Simulation summary

With PBEsol, we obtain for the (0001) surface of NaPt8 (space group P-3m1) a workfunction of 3.89 eV.
Calculations on the Ga4Cd2Cu5Na (001) surface (space group P4/mbm) with r2SCAN yield a workfunction of 3.69 eV.
With r2SCAN, we obtain for the (100) surface of Nb2N3 (space group Pnma) a workfunction of 5.41 eV.
Calculations on the PtNi3N (310) surface (space group Pm-3m) (spin polarization neglected) with PBEsol yield a workfunction of 5.06 eV.
Calculations on the δ′-Ti2N (101) surface (space group I41/amd) with r2SCAN yield a workfunction of 2.85 eV.
Calculations on the Ti7S6 (0001) surface (space group P63/mmc) with r²SCAN+D4 yield a workfunction of 5.79 eV.
With r²SCAN+rVV10, we obtain for the Ta4Co2Se13 (40-3) surface (space group C2/m) (spin polarization neglected) a workfunction of 5.05 eV.
Calculations on the Mo7Hf (130) surface (space group C2/m) with r2SCAN yield a workfunction of 3.77 eV.
Calculations on the Zr3GeN (130) surface (space group Cmcm) with r2SCAN yield a workfunction of 3.77 eV.
With PBEsol, we obtain for the Zn2NiLa2 (010) surface (space group Cmcm) (spin polarization neglected) a workfunction of 2.55 eV.
Calculations on the Al6Ru2Ni3 (01-14) surface (space group P-3m1) (spin polarization neglected) with r2SCAN yield a workfunction of 4.76 eV.
Calculations on the Nb12Ta7N20 (0001) surface (space group P-6m2) with r2SCAN yield a workfunction of 6.42 eV.
Calculations on the W2Ta5C5 (001) surface (space group P4/nmm) with r2SCAN yield a workfunction of 3.61 eV.
With r²SCAN+D4, we obtain for the TaSe3 (10-1) surface (space group P21/m) a workfunction of 5.19 eV.
With r2SCAN, we obtain for the Y5Ce3O13 (0001) surface (space group R-3) a workfunction of 3.39 eV.
With r2SCAN, we obtain for the Re2Ta3 (112) surface (space group I4/mmm) a workfunction of 4.10 eV.
With r2SCAN, we obtain for the (100) surface of CuBe11Se12 (space group Fdd2) a workfunction of 5.80 eV.
With r²SCAN+rVV10, we obtain for the (0001) surface of 1T-TaSe2 (space group P-3m1) a workfunction of 4.83 eV. Measurements on TaSe2 (P63/mmc) find a work function of 5.5 eV (film, 4 layers, in-situ ultraviolet photoemission).
Calculations on the Cu2LaBa2Si2 (0001) surface (space group R-3m) with r²SCAN+rVV10 yield a workfunction of 3.05 eV.
With r2SCAN, we obtain for the (100) surface of Zr3H5 (space group C2/m) a workfunction of 3.79 eV.
Calculations on the Ti3Si (111) surface (space group Pm-3m) with r2SCAN yield a workfunction of 4.25 eV.
Calculations on the Rh4U3P4 (015) surface (space group Immm) with r2SCAN yield a workfunction of 3.73 eV.
Calculations on the (101) surface of YCoGa (space group Pnma) with r2SCAN yield a workfunction of 3.09 eV.
With r2SCAN, we obtain for the NbTi3LaN5 (106) surface (space group Pmmn) a workfunction of 2.39 eV.
With r2SCAN, we obtain for the (10-10) surface of IrPd8Au3Sb12 (space group P-31m) a workfunction of 4.68 eV.
Calculations on the Ni6Ge2B (10-10) surface (space group P-62m) (spin polarization neglected) with r2SCAN yield a workfunction of 4.90 eV.
Calculations on the Hf4P2N3 (01-18) surface (space group R-3m) with r2SCAN yield a workfunction of 3.35 eV.
With r2SCAN, we obtain for the (101) surface of GdYGaHf3N3 (space group C2/m) a workfunction of 3.46 eV.
Calculations on the PtY2Si6 (001) surface (space group Cmce) with r2SCAN yield a workfunction of 4.88 eV.
Calculations on the (001) surface of Ta3Sb (space group P4/nmm) with r2SCAN yield a workfunction of 4.49 eV.
With r2SCAN, we obtain for the ZnHf4C3Br (001) surface (space group P21/m) a workfunction of 3.57 eV.
With r2SCAN, we obtain for the CoMnNb (013) surface (space group Imma) a workfunction of 4.13 eV.